First-principles data

Pb₃Se₄Sr in Cmmm, no. 65 by DFT-PBEsol => average volume per atom 29 Å^3/atom
cadmium selenide (CdSe) in P4₂/mnm, no. 136 by PET-MAD-S 1.6 (machine-learned potential) => average volume per atom 30 Å^3/atom [experiment: CdSe (P63mc): volume = 28.05 Å³/atom (diffraction)]
AlIn₂NSb₂ in P3m1, no. 156, P = 6 GPa by DFT (r2SCAN) => average volume per atom 24 Å^3/atom
HLaS₂ in P2₁/m, no. 11, under uniaxial strain of -3% in the [100] direction by DFT (r2SCAN) => average volume per atom 22 Å^3/atom